At the PET-OMat-S (machine-learned potential) level, HfZrNi6 in P-6m2 (-1.5% biaxial strain in the (10-10) plane, other dimensions held) shows an energy difference ΔE with respect to the unstrained lattice of 7.787 meV per atom and a half-trace of the in-plane stress tensor (compression negative) of -6.724 GPa. At the LDA level, SrPbSn2Se6 in P4/mmm shows an atomic volume of 29 A^3/atom. At the r²SCAN level, CuCo in P3m1 shows a D(E) averaged from about 0.2 eV below to about 0.2 eV above E$_F$ of 0.458 states/eV per atom, an avg. Fermi velocity v$_F$ of 5.691 10⁵ m/s, a spin polarization near the Fermi level of -38.70 % and a max. atomic spin moment m$_s$ of 1.861 Bohr magnetons. According to AM05, ordered PtNiSi$_{0.5}$Ge$_{1.5}$ in Pm has a D(E) averaged from about 0.2 eV below to about 0.2 eV above E$_F$ of 0.369 states/eV per atom. According to MACE-MPA-0 (machine-learned potential), RbGaTe$_2$ in P6$_3$/mmc has a Hill-averaged shear modulus G$_H$ of 13.73 GPa, an E$_{Hill}$ of 35.29 GPa, a C$_{11}$ of 42.24 GPa, a C$_{12}$ of 21.91 GPa, a C$_{13}$ of 14.98 GPa and a C$_{33}$ of 58.56 GPa. According to EDIP (force field), SiC in P3m1 (+3% uniaxial strain along [0001], other dimensions held) has an energy difference ΔE with respect to the unstrained lattice of 12.88 meV per atom and a uniaxial tensile stress (negative in compression) of 13.14 GPa. At the BLYP level, W$_4$VN$_5$ in I4/m (pressure: 1.5 GPa) (remark: doubtful) shows a magnetization M of 0.2 μ_B/atom. According to LAK, In$_2$GaAs$_2$Sb in P3m1 has a D(E) averaged from about 0.2 eV below to about 0.2 eV above E$_F$ of 0.051 states/eV per atom. According to PW91, Ni4SiGe3 in Pm (at 6 GPa) has a D(E) averaged from about 0.2 eV below to about 0.2 eV above E$_F$ of 0.278 states/eV per atom. According to PBE, ordered W$_{0.5}$Mo$_{0.5}$SeTe in P3m1 ((0001)-plane biaxial strain: +2.25%) has a directionally averaged hole effective mass (harmonic mean) of 0.873 m₀. At the PBEsol level, NbO$_2$ in Pbca shows a theoretical bandgap energy of 0.0 eV. When NbO2 (I41/a) is measured, the band gap is 0.88 eV. At the PBEsol level, tau-MnAl shows an enthalpy of formation of -0.2 eV atom⁻¹. Experiment gives MnAl (phase not stated) a formation enthalpy of -43.4 kJ/mol. According to optB88-vdW, ordered Ta$_{0.5}$Nb$_{0.5}$As in Imm2 ((001)-plane biaxial strain: -0.5%) has an atomic volume of 18 A^3/atom. At the PBEsol level, In$_3$Al$_3$PAs$_5$ in Cm (-4.5% axial strain in the [001] direction) shows a maximum first-shell In–neighbour separation r$_{max}$ of 2.629 Å and a mean transverse normal strain of 1.213 %. At the PBE+D3 level, β-Si3N4 in P63/m (+0.75% biaxial strain in the (0001) plane) shows a theoretical min. direct gap of 4.459 eV. Measurements on unstrained Si3N4 (cubic spinel, Fd-3m) find a band gap of 4.8 eV (powder, soft X-ray absorption and emission spectroscopy). According to PBE, In$_3$V$_3$N$_8$ in P$\bar{6}$ has a lattice constant a of 8.664 Å, a c of 3.290 Å, a density ρ of 4.732 g/cc, an avg. NN distance r$_{NN}$ of 1.859 Å, a shortest V–X distance (X in the first shell) of 1.730 Å and a maximum first-shell V–neighbour separation r$_{max}$ of 1.888 Å.